PBEsol predicts that Ti2Ni4ZnAl (space group P-3m1) (-1.2% uniaxial strain along [1-100]) has a DOS within ~0.2 eV of EF of 0.792 states/eV per atom, a strain energy per atom of 1.071 meV/atom and an axial stress under uniaxial loading (tensile positive) of -2.222 GPa.
PBEsol gives Ba3As2Si2 (space group Immm) a DOS within ~0.2 eV of EF of 0.599 states/eV per atom.
rSCAN predicts that Ag3Au3O4 (space group R-3m) (uniaxially strained by +3.6% along [0001]) has a DOS within ~0.2 eV of EF of 0.717 states/eV per atom.
LAK predicts that Ti4CrMoFe2 (space group P4/mmm) (remark: doubtful: the cells may be in different spin or electronic states, so their differences needn't come from the stated change) has a DOS within ~0.2 eV of EF of 1.000 states/eV per atom.
PBEsol predicts that NbMo7 (space group P4/mmm) (under an applied pressure of 10 GPa) has a DOS within ~0.2 eV of EF of 0.532 states/eV per atom.
LDA predicts that Sc2Ti3N4 (space group P-3m1) (-1% biaxial strain in the (0001) plane) has a DOS within ~0.2 eV of EF of 0.471 states/eV per atom.
v2-sregTM gives Ni2C (space group Pnnm) a DOS within ~0.2 eV of EF of 0.241 states/eV per atom.
HLE17 predicts that Co2AlSi2 (space group P-3m1) (-2% (0001) biaxial strain) has a DOS within ~0.2 eV of EF of 0.262 states/eV per atom.
SG4 predicts that La2Al2Pb3Ge (space group P3m1) (-1.6% uniaxial strain along [11-20]) has a DOS within ~0.2 eV of EF of 0.539 states/eV per atom.
v2-sregTM gives HfSTe (space group Aem2) ([001], [010] shear strain component = +2.25%) a DOS within ~0.2 eV of EF of 0.184 states/eV per atom.
PBEsol+SOC predicts that Co2Pt (space group P-3m1) (+1% (0001) biaxial strain) has a DOS within ~0.2 eV of EF of 0.917 states/eV per atom, a highest spin magnetic moment among all atomic sites of 1.760 μB and a maximum absolute local orbital moment of 0.091 μB.
r2SCAN predicts that TiMo3W2PtAl (space group Pm) has a DOS within ~0.2 eV of EF of 0.966 states/eV per atom.
LDA predicts that MnGa4 (space group Im-3m) (remark: not the ground state) has a DOS within ~0.2 eV of EF of 0.539 states/eV per atom, a degree of spin polarisation around EF of 33.84 % and a highest spin magnetic moment among all atomic sites of 0.441 μB. In the lab, it shows an ordered moment of 0.8 μB (for Mn, at 1.5 K, by neutron powder diffraction, on a polycrystal).
HSE06 predicts that InY2Pd3 (space group P4/mmm) (remark: doubtful: the k-mesh, or the interpolation on it, may be too coarse) has a DOS within ~0.2 eV of EF of 0.442 states/eV per atom.
HSE06 gives Ni2Se3 (space group R-3) a DOS within ~0.2 eV of EF of 0.322 states/eV per atom.
r2SCAN predicts that HfNb2P (space group Cmcm) (under an applied pressure of 10 GPa) has a DOS within ~0.2 eV of EF of 0.406 states/eV per atom.